Simulation summary

At the DD-r2SCANH level, NaIrSSe (R3m, #160) shows a calculated smallest valence-to-conduction band gap at the same k-point of 1.711 eV.

According to SevenNet-l3i5 (machine-learned potential), Ta6Cr2FeCo3 (Immm, #71) has a lowest zone-centre optic mode frequency (negative when imaginary) of -69.40 cm⁻¹.

According to PET-MAD-S 1.6 (machine-learned potential), MgV2O6 (C2/m) (at 8 GPa) has an average volume per atom of 10.3 Å³ per atom. As measured, MgV2O6 (C2/m) at ambient pressure has a volume of 11.28 Å³/atom (diffraction).

At the DFT (PBEsol) level, Mg4ZnTe5 (R3m, #160) shows a C33 of 65.16 GPa, a C44 of 10.71 GPa, a Poisson's ratio (Hill) of 0.347, a longitudinal acoustic velocity (polycrystalline average) of 3.668 km s⁻¹, a transverse acoustic velocity vT in polycrystalline form of 1.774 km s⁻¹ and a Debye temperature (elastic) of 186.5 K.

At the evGW0@PBEsol level, MgO (P6_3/m, #176) shows a calculated smallest valence-to-conduction band gap at the same k-point of 5.946 eV. In experiments on MgO (rock-salt, Fm-3m), the band gap is 7.8 eV (approximate).

At the PBEsol+D3(BJ) level, HgZn4STe4 (R3m, #160) (+1% [1-100] uniaxial strain) shows a strain energy of 0.408 meV atom⁻¹ and a uniaxial stress (tension positive) of 0.527 GPa.

According to SevenNet-0 (machine-learned potential), Zr2ZnAl (Pmmm, #47) has a compression modulus of 95 GPa.

According to PET-OMat-S (machine-learned potential), wurtzite CdS (P6_3mc, #186) (-1% [1-100] uniaxial strain) has a strain energy of 0.386 meV atom⁻¹ and a uniaxial stress (tension positive) of -0.474 GPa.

At the DFT (r2SCAN) level, MgTaNi2 (Fm-3m, #225) (fixed MgTaRu2 cell) shows a calculated Eg of 0.00 eV.

According to DFT (PBEsol), CsRb3Se2 (P-4m2, #115) has a calculated Eg of 1.70 eV.

At the DFT (r2SCAN) level, PtPd2Mg (P4/mmm, #123) shows a formation energy from the elements of -0.53 eV per atom.

According to vdW-DF3-opt1, RuIn2 (P4/mmm, #123) has an average volume per atom of 20.8 Å³ per atom.

At the r2SCANh+SOC level, SrPtTeO6 (P312, #149) (biaxial ε∥ = -4.5%, (0001) plane) shows a calculated Eg of 4.09 eV.

At the DFT (PBEsol) level, Zn2Sn2Se3Te (Cm, #8) (remark: doubtful: the gap is so narrow that the bands may be inverted) shows a CBM effective mass of 0.31 m₀.

According to DFT (PBEsol), TaMo2N3 (Amm2, #38) (remark: without LO-TO splitting) has a highest phonon wavenumber at q = 0 (without LO–TO splitting) of 599 cm⁻¹.

According to DFT (r2SCAN), RbLi5O6 (Imm2, #44) (remark: doubtful: the cell and its end members may not have kept one structure) has a RbO–LiO mixing energy (Immm endmembers as reference) of 109.5 meV atom⁻¹.

At the DFT (r2SCAN) level, V2Ag2C (R-3m, #166) shows an electrical resistivity at 300 K of 40.9 uOhm cm.

At the PET-OMat-S (machine-learned potential) level, ScCoIr2B2 (Cccm, #66) (biaxial ε∥ = +1%, (010) plane) shows an average volume per atom of 12.4 Å³ per atom.

At the DFT (PBEsol) level, TiVAlN (P-6m2, #187) (fixed TiTaAlN cell) shows a basal-plane ρe-ph at room temperature of 43.00 uOhm cm, a ρph(300 K) along c of 84.52 uOhm cm, an electron-phonon coupling constant λ of 0.466 and an electronic mean free path at room temperature of 3.007 nm.

At the G0W0+BSE level, SrH2GeO2BrCl (Cm, #8) shows a lowest direct exciton binding energy of 0.616 eV, an energy of the lowest optically active exciton of 3.806 eV and a RI at 589 nm (incl. excitons) of 2.108.

According to DFT (r2SCAN), HfZrCSe (R3m, #160) (fixed HfZrCS cell) (remark: doubtful) has a basal-plane ρe-ph at room temperature of 23.52 uOhm cm, a ρph(300 K) along c of 52.10 uOhm cm, an electron-phonon coupling constant λ of 0.074 and an electronic mean free path at room temperature of 36.47 nm.

According to rVV10, PN2Br5 (P1, #1) has a lowest zone-centre optic mode frequency (negative when imaginary) of 42.05 cm⁻¹.

According to DFT (r2SCAN), Ti4VMo3C4 (R3m, #160) has a formation energy from the elements of -0.49 eV per atom.

According to rVV10, HfZr2S3Te3 (Cm, #8) has a formation energy from the elements of -1.25 eV per atom.

According to N12, SrCu2Cd (R-3m, #166) has a formation energy from the elements of -0.01 eV per atom.

According to hybrid DFT (HSE06), MgNi2In (P63/mmc) has a calculated Eg of 0.00 eV.

At the hybrid DFT (HSE06) level, Zr2GaC (R3m) (remark: without LO-TO splitting) shows a highest phonon wavenumber at q = 0 (without LO–TO splitting) of 593 cm⁻¹.

According to DFT (r2SCAN), Al2SiO5 (Cmcm, #63) has a calculated Eg of 6.58 eV. Experiment gives Al2SiO5 (Pnma) a band gap of 9.1 eV (single crystal, XPS valence edge plus core-level electron energy loss onset).

According to hybrid DFT (HSE06), Al4N3P (Pm, #6) (biaxial ε∥ = +1.5%, (001) plane) has a lattice parameter along the a axis of 5.365 Å, a b-axis length of 3.323 Å, a cell parameter along the c axis of 5.692 Å, a crystal density of 2.961 g/cc, an average nearest-neighbor distance of 1.955 Å and a shortest center-to-vertex distance in the Al coordination polyhedron of 1.859 Å.

At the MACE-MPA-0 (machine-learned potential) level, Hf3Si3N8 (R-3m, #166) shows a formation energy from the elements of -1.05 eV per atom.

According to CHGNet 0.3.0 (machine-learned potential), YMoO3 (Pnma, #62) (+1.2% [001] uniaxial strain) (remark: not the ground state) has a strain energy of 0.504 meV atom⁻¹ and a uniaxial stress (tension positive) of 1.017 GPa.

According to rVV10, 3R-MoTe2 has a formation energy from the elements of -0.18 eV per atom. In the lab, MoTe2 (P21/m) shows a formation enthalpy of -0.2902 eV/atom (powder, 298.15 K, quoted from O'Hare and Hope).